Formula, Symmetry, System, Functional, Remark, Atomic volume [Å³ per atom], experiment
Ti3Co3Ge2Si, P-6, -, optB88-vdW, -, 13.6, -
Zr2NbSnTe8, P2/m, -, MACE-MPA-0 (machine-learned potential), doubtful: it relaxed to a cell whose proportions differ from the given one's by over 8%, 33.3, -
Sr2HfTiO6, "Amm2, #38", (001)-plane biaxial strain: +1.5%, r²SCAN, -, 13.4, -
vacancy-ordered double perovskite rubidium hexachlorostannate, "Fm-3m, #225", -, GGA-PBE, -, 31.6, volume 28.94 Å³/atom (diffraction)
Sb4OSe4Te, "Cm, #8", -, SevenNet-0+D3(BJ) (machine-learned potential), -, 26.7, -
SnGeSeTe, "Pmc2_1, #26", (100)-plane biaxial strain: -2%, r²SCAN+rVV10, -, 27.1, -
CsSnI2Br, "P4/mmm, #123", (001)-plane biaxial strain: +1.6%, revPBE, -, 50.5, -
tantalum pentoxide (Ta2O5), "Pmm2, #25", under uniaxial strain of -0.8% in the [010] direction, GGA-PBE, -, 12.7, unstrained Ta2O5 (Pmmm): volume 12.73 Å³/atom (diffraction)
TiSi, Cmmm, -1.2% biaxial strain in the (100) plane, GGA-PBEsol, -, 14.0, -
Sc2Sb2S3Te3, "Cm, #8", -, GGA-PBEsol, -, 26.8, -
Co2VAsO7, "Cm, #8", -, PBE+U, -, 12.4, -
low-temperature LaIr2Si2, -, -, GGA-PBEsol, -, 17.3, volume 17.18 Å³/atom (diffraction)
Pt, Fm-3m, -, GGA-PBE, -, 15.6, volume 15.08 Å³/atom (diffraction)
TaPtGe, "P4/nmm, #129", -, r²SCAN, -, 17.0, -
hexagonal gadolinium indate, -, -, PBE+U, -, 14.9, "volume 14.27 Å³/atom (273 K, diffraction)"
SiGe, "Cm, #8", -, PET-OMAD-S (machine-learned potential), -, 21.2, -
Cu2HgSiSe4, "I-4, #82", at 4 gigapascals, PET-OMat-S (machine-learned potential), -, 22.0, -
alpha-Zr, P63/mmc, -3% biaxial strain in the (10-10) plane, PET-OMat-S (machine-learned potential), -, 22.7, unstrained Zr (P63/mmc): volume 23.28 Å³/atom (diffraction)
KScO2, R-3m, -3% uniaxial strain along [1-100], PET-MAD-S 1.6 (machine-learned potential), -, 13.4, -
SnGeSi10, "Cm, #8", (010)-plane biaxial strain: -2.4%, GGA-PBE, -, 21.0, -
SrCaPt3O8, "R3m, #160", -, SevenNet-0 (machine-learned potential), -, 14.2, -
WMo3S8, "P-6m2, #187", (0001)-plane biaxial strain: +1%, GFN1-xTB (tight binding), doubtful: it relaxed to a cell whose proportions differ from the given one's by over 8%, 17.9, -
Hf4SnGeSi2O16, "P-4m2, #115", (001)-plane biaxial strain: -0.75%, PET-OMat-S+D3(BJ) (machine-learned potential), -, 11.5, -
Al2AsSb, "R3m, #160", (0001)-plane biaxial strain: -1.5%, r²SCAN, -, 25.5, -